Computed values

formula  symmetry  case  method  remark  result  observed
Ta-Nb-Mn compound Ta2Nb2Mn  I4/mmm, no. 139  V(Nb)^0, supercell of 25 atoms  optB86b-vdW  -  N(E) within ~0.4 eV of E_F 0.909 states/eV per atom  -
Y-Zn compound Y5Zn  P4/mmm, no. 123  -  DFT (PBEsol)  -  N(E) within ~0.2 eV of E_F 1.300 states/eV per atom  -
SrRh2As2  I4/mmm  (100) surface, 8.1 Å film  DFT (PBEsol)  -  N(E) within ~0.2 eV of E_F 0.397 states/eV per atom  -
chromium boride (Cr3B4)  Immm, no. 71  -  DFT (PBEsol)  -  volume per atom 7.8 Å³ per atom  volume = 8.20 Å³/atom (diffraction)
Ca-Pd-In compound CaPd4In2  P4_2/mnm, no. 136  (100) slab, 3.9 Å thick film  DFT (r2SCAN)  doubtful  N(E) within ~0.2 eV of E_F 0.415 states/eV per atom  -
CdHg4SSe4  Imm2  neutral Se vacancy (site 3 of 4), 30-atom cell, from the pure elements  hybrid DFT (HSE06)  doubtful: it includes the strain energy of another functional's geometry  E_f 2.14 eV  -
HgCd2S2Te  Imm2, no. 44  (010) slab, 12.9 Å thick film  DFT (r2SCAN)  -  valence band maximum below the vacuum level 5.31 eV  -
Ga2Cs2As2O  C2/m, no. 12  (110) slab, 7.6 Å thick film  hybrid DFT (HSE06)  -  nearest-neighbor distance averaged over all atoms 2.383 angstrom; slab thickness d between the centres of the outermost atoms 7.564 angstrom; shortest interatomic contact 1.815 angstrom  -
lanthanum nickel silicide (La2Ni3Si2)  C2/m, no. 12  -  DFT (PBEsol)  without LO-TO splitting  maximum zone-center phonon frequency (no LO-TO splitting) 378 cm^-1  -
Nb-Rh-Al compound NbRh2Al3  P4/mmm, no. 123  -  r2SCAN+SOC  -  E_form -0.89 eV atom⁻¹  -
lead cadmium telluride (PbCd4Te5)  Imm2, no. 44  -  hybrid DFT (HSE06)  -  E_form -0.51 eV atom⁻¹  -
FeAlF6  P-31c  neutral Al interstitial, 48-atom cell  DD-RSH-CAM  doubtful  computed max. energy gap near E_F 4.528 eV  -